{"formula": "zinc-blende indium arsenide", "sg": "F-43m, no. 216", "xc": "DFT (PBEsol)", "K0 [GPa]": 56, "expt.": "bulk modulus 57.9 GPa (from measured elastic constants)"}
{"formula": "Sn4Sb3As", "sg": "Pm-3m, no. 221", "xc": "PET-OMAD-S (machine-learned potential)", "K0 [GPa]": 58}
{"formula": "B1 indium phosphide", "xc": "DFT (PBEsol)", "K0 [GPa]": 85, "expt.": "bulk modulus 130 GPa (NaCl, high-pressure phase, extrapolated to zero pressure, ADXD)"}
{"formula": "SnSiO4", "sg": "I41/a", "xc": "PET-OMAD-S (machine-learned potential)", "K0 [GPa]": 199}